First-principles data

Measurements on unstrained YVO4 (I41/amd) find a static permittivity of 11.03 (polycrystal, microwave TE01δ resonator). At the DFT-PBEsol level, scheelite-type YVO4 in I41/a ((100) in-plane biaxial strain of -3%, no out-of-plane cell relaxation) shows a static dielectric constant κ of 16.
According to DFT-PBEsol, tetragonal La1 O2 Sc1 Te1 in I4mm has a static dielectric constant κ of 32.
According to DFT-PBEsol, hexagonal H1 Te1 Y1 in P63/mmc has a static dielectric constant κ of 16.
At the DFT-PBEsol level, triclinic Ba4 Bi1 O10 Sb3 in P1 shows a static dielectric constant κ of 28.
At the DFT-PBEsol level, rhombohedral Li2 O6 Si1 Te1 in R3 shows a static dielectric constant κ of 10.
Measurements on B3 Ca4 La1 O10 (Cm) at ambient pressure find a static permittivity of 14.3 (along b, free permittivity ε22). At the DFT-r2SCAN level, monoclinic B3 Ca4 La1 O10 in Cm (under an applied pressure of 10 GPa) shows a static dielectric constant κ of 10.
At the DFT-PBEsol level, monoclinic ordered Mg0.25Cd0.25Hg0.25Zn0.25Te in Pm (remark: doubtful) shows a static dielectric constant κ of 13.
At the DFT-r2SCAN level, monoclinic ordered SrSi0.5Ge0.5O3 in P21 shows a static dielectric constant κ of 10.
At the DFT-r2SCAN level, Na2LaTlI6 in R3 shows a static dielectric constant κ of 9.
At the DFT-r2SCAN level, Ag2MgI4 in P-42m shows a static dielectric constant κ of 6.
At the DFT-r2SCAN level, tetragonal ordered LiCl0.5Br0.5 in P-4m2 (under an applied pressure of 0.5 GPa) shows a static dielectric constant κ of 4.
According to DFT-r2SCAN, rhombohedral Ag2 Cl6 Ge1 Pb1 in R3 has a static dielectric constant κ of 12.
Experimentally, LuTaO4 (M'-type fergusonite, P2/a, P2/c) has a static permittivity of 16.2 (ceramic, 300 K, infrared reflectivity fit). According to DFT-PBEsol, LuTaO4 in Cmc21 has a static dielectric constant κ of 26.
At the DFT-PBEsol level, tetragonal Ga2 Mg1 Se4 in P-42m (remark: doubtful) shows a static dielectric constant κ of 10.
According to DFT-PBEsol, tetragonal ordered KLiSe0.5Te0.5 in P4mm has a static dielectric constant κ of 9.
According to DFT-r2SCAN, MgZnO2 in Pmc21 has a static dielectric constant κ of 7.
According to DFT-r2SCAN, chalcopyrite MgSiP2 (+2% [110] uniaxial strain, lateral dimensions fixed) has a static dielectric constant κ of 10.
According to DFT (LDA), cubic F6 In1 Ta1 in Fm-3m has a static dielectric constant κ of 8.
At the DFT-PBEsol level, monoclinic Mg1 Pb1 S1 Se1 in C2/m (remark: doubtful) shows a static dielectric constant κ of 41.
When unstrained Al2 O5 Si1 (sillimanite, Pnma) is measured, the static permittivity is 9.29. At the DFT-r2SCAN level, orthorhombic Al2 O5 Si1 in Cmcm (keeping the Al2TiO5 lattice) shows a static dielectric constant κ of 25.
At the DFT-PBEsol level, ScVO4 in P2/c (-0.8% uniaxial strain along [010]) (remark: doubtful: two programs disagree under PBEsol) shows a static dielectric constant κ of 34.
At the DFT-r2SCAN level, tetragonal Be1 Se2 Zn1 in I-42d shows a static dielectric constant κ of 9.
According to DFT-PBEsol, Al5PAsSb3 in Imm2 (at 1 GPa) (remark: doubtful) has a static dielectric constant κ of 13.
According to DFT-r2SCAN, AgGaI4 in I-4 (at 3 GPa) has a static dielectric constant κ of 6.
According to DFT-r2SCAN, Ti3Si4C7 in R3m (+2% biaxial strain in the (10-10) plane) has a static dielectric constant κ of 18.
According to DFT-PBEsol, hexagonal Ba2 Cl6 Sr1 in P-62m ([1-100]–[0001] shear strain: +1.5%) has a static dielectric constant κ of 10.
According to DFT-r2SCAN, monoclinic Hf1 S6 Zr2 in C2/m has a static dielectric constant κ of 34.
At the r2SCAN+D3(BJ) level, tetragonal As2 Cs1 Mg4 P1 in P4/mmm shows a static dielectric constant κ of 12.
At the r2SCAN+D3(BJ)-ATM level, monoclinic Au1 Cu1 Na2 Se2 in C2/m (remark: doubtful) shows a static dielectric constant κ of 19.
According to DFT-PBEsol, monoclinic As1 F4 K1 in C2 ((001) biaxial strain, ε = -0.75%) has a static dielectric constant κ of 7.
According to DFT-PBEsol, hexagonal H6 K2 Ti1 in P-62m has a static dielectric constant κ of 9.
According to DFT-PBEsol, cubic Li3 Se4 Ta1 in P-43m has a static dielectric constant κ of 4.